First-principles data

Formula	Space group	System	Theory	Remark	Result	measured
HgIn2Se2	R-3m	-	PET-OMAD-S (machine-learned potential)	doubtful: it relaxed to a cell whose proportions differ from the given one's by over 8%	arithmetic mean of the Voigt and Reuss shear moduli 9.30 GPa; Hill-averaged Young's modulus 23.37 GPa; C11 47.89 GPa; C12 11.83 GPa; C13 7.86 GPa; C33 15.34 GPa	-
RbLiHfF6	P312	-	PBEsol	-	conduction-band effective mass 0.61 m0	-
cubic AlCo₂Ta	Fm3̄m	uniaxial strain ε = -0.75% along [110]	PBEsol	without LO-TO splitting	highest Γ-point phonon frequency 330 cm-1	-
orthorhombic TlPS₃	Immm	-	r2SCAN	-	calculated minimum direct band gap 2.022 eV	-
monoclinic PtHf₂Se₃Te₃	Cm	-	rVV10	-	K0 31 GPa	-
tetragonal Mo₅ZrC₆	P4/mmm	-	PBEsol	-	average volume per atom 10.5 Å^3/atom	-
Bi2O2S	P-3m1	-	HSE06	-	calculated band gap 2.39 eV	-
orthorhombic AlB₂N₃	Imm2	P = 2 GPa	PBEsol	-	average volume per atom 7.2 Å^3/atom	-
tetragonal WTa₂	I4/mmm	-	r2SCAN	-	DOS within ~0.2 eV of EF 0.890 states/eV per atom; average vF 5.463 10⁵ m/s; arithmetic mean of the Voigt and Reuss shear moduli 60.27 GPa; Hill-averaged Young's modulus 166.5 GPa; C11 345.1 GPa; C12 168.1 GPa	-
wurtzite indium monophosphide	P6₃mc	+1.5% shear deformation between [112̄0] and [0001]	HSE06	without LO-TO splitting	highest Γ-point phonon frequency 336 cm-1	unstrained InP (zinc blende, F-43m): highest zone-centre phonon = 305 cm⁻¹ (single crystal, 300 K, Raman scattering)
rhombohedral GeAs₂Te₄	R3̄m	(0001) biaxial strain, ε∥ = +2.4%, ε⊥ = 0	LDA	-	calculated band gap 0.20 eV	-
trigonal Zr₂HfS₅Se	P3m1	-	rVV10	-	K0 39 GPa	-
monoclinic ordered Ta₀.₅Nb₀.₅W₀.₅Mo₁.₅	Pm	lattice fixed to that of TaNbWRu₃	r2SCAN	-	λep 0.274; electronic mean free path ℓ at room temperature 17.68 nm	-
rhombohedral Al₅In₂Sb₄As₃	R3m	P = 3 GPa	PET-OMAD-S+D3(BJ) (machine-learned potential)	-	lowest zone-center optical phonon frequency (negative if imaginary) 22.08 cm-1	-
tetragonal lanthanum orthovanadate	I4₁/amd	-	PBEsol	-	average lattice thermal conductivity at room temperature 7.693 W/(m·K); κL (⊥ c, 300 K) 6.806 W/(m·K); c-axis lattice thermal conductivity at room temperature 9.467 W/(m·K); κl,avg (300 K, no isotope scattering) 7.699 W/(m·K)	-
orthorhombic CuIrMoW	Pmmm	-	HSE06	-	lowest zone-center optical phonon frequency (negative if imaginary) 116.7 cm-1	-